rock-salt yttrium monoselenide in Fm-3m by a learned potential, Reuss's bound at 300 K, on a structure that the potential relaxed and DFT didn't → MLIP-predicted bulk modulus (Reuss average) at room temperature 86.7 GPa; vs lab value: bulk modulus = 82 GPa (powder, high-pressure energy-dispersive XRD)